Compound; Symmetry; experiment; Functional; Result
NbCuCs₂Se₄; Fddd; -; DFT (PBEsol); computed minimum direct energy gap 2.03 eV
tetragonal triuranium silicide; -; a = 6.029, c = 8.696 Å (tI16); AM05; "unit cell dimension a 5.883 Å; c 8.406 Å"
Ca3Al2Si3O12; Ia-3d; bulk modulus 166.6 GPa (grossular garnet, 300 K, isothermal, from adiabatic modulus); rVV10; incompressibility 158 GPa
NaCl-type ytterbium(II) sulfide; -; volume 22.87 Å³/atom (diffraction); PBEsol, at 300 K with vibrations, on the crystal relaxed again in that; atomic volume 20.7 A^3/atom